Calculated properties

r2SCAN predicts that AgIn (Pm-3m) has a volume per atom of 20.7 Å3/atom. SevenNet-0 (machine-learned potential) predicts that PtPdMn2 (C2/m) (remark: not the ground state) has a volume per atom of 13.5 Å3/atom. In the lab, unstrained BrRb (Fm-3m) shows a volume of 40.65 Å³/atom (diffraction). PBEsol predicts that B1 BrRb (-1.5% (110) biaxial strain) has a volume per atom of 38.9 Å3/atom. PBEsol gives Ge2S5Sb2 (Cm) a volume per atom of 22.5 Å3/atom. MACE-MPA-0 (machine-learned potential) gives NiSi2Zr (Pmn21) (-0.8% (001) biaxial strain) a volume per atom of 14.2 Å3/atom. PBE+D3(BJ) predicts that AuF2H2Sc (R3m) has a volume per atom of 13.5 Å3/atom. MACE-MPA-0 (machine-learned potential) predicts that NbO4Zr (P-4m2) has a volume per atom of 11.3 Å3/atom. PW91 predicts that CoIrNi2Si4 (Pm) has a volume per atom of 12.9 Å3/atom. PBE+D3(BJ) gives AlPN2 (P3m1) a volume per atom of 12.8 Å3/atom. r2SCAN gives CNNbZr (P4mm) (uniaxial strain ε = +1.5% along [001]) a volume per atom of 11.9 Å3/atom. PBEsol predicts that CoPtRuSi6 (I4mm) has a volume per atom of 14.4 Å3/atom. PBEsol predicts that Ni6Si6Zr (P6/mmm) (uniaxial strain ε = -0.75% along [0001]) has a volume per atom of 12.0 Å3/atom. r2SCAN gives BiFeO6PbTi (Imm2) (+3% (001) biaxial strain) a volume per atom of 13.3 Å3/atom. In the lab, Se (P21/c) at ambient pressure shows a volume of 30.13 Å³/atom (diffraction). PBE predicts that Se (C2/m) (at 1 GPa) has a volume per atom of 22.7 Å3/atom. r2SCAN predicts that HfO8TiZr2 (P-1) has a volume per atom of 12.1 Å3/atom. CHGNet 0.3.0+D3(BJ) (machine-learned potential) predicts that Mo2SSe7W2 (Cm) (+1.5% (100) biaxial strain) has a volume per atom of 19.9 Å3/atom. MACE-MPA-0 (machine-learned potential) gives antiperovskite CInTi3 (Pm-3m) a volume per atom of 15.1 Å3/atom. In the lab, B2W (P6/mmm) shows a volume of 8.03 Å³/atom (diffraction). PBE predicts that AlB2-type B2W (P6/mmm) has a volume per atom of 8.9 Å3/atom. r2SCAN+rVV10 gives BrH5K2Sn2 (P4/mmm) (at 1 GPa) a volume per atom of 20.0 Å3/atom. Experimentally, Cs2NaInF6 (Fm-3m) has a volume of 17.65 Å³/atom (diffraction). LDA gives Cs2NaInF6 (Fm-3m) a volume per atom of 16.2 Å3/atom. GFN1-xTB (tight binding) gives AsGa4P3 (Cm) (uniaxial strain ε = -1.5% along [010]) a volume per atom of 22.7 Å3/atom. PET-OMAD-S (machine-learned potential) predicts that AlIn3N4 (Pm) (uniaxial strain ε = +2% along [100]) has a volume per atom of 14.3 Å3/atom. rev-vdW-DF2 gives AlBN2 (P3m1) (at 8 GPa) a volume per atom of 7.6 Å3/atom. PBE predicts that Ge3Sn (P-4m2) (+1% (100) biaxial strain) has a volume per atom of 27.3 Å3/atom.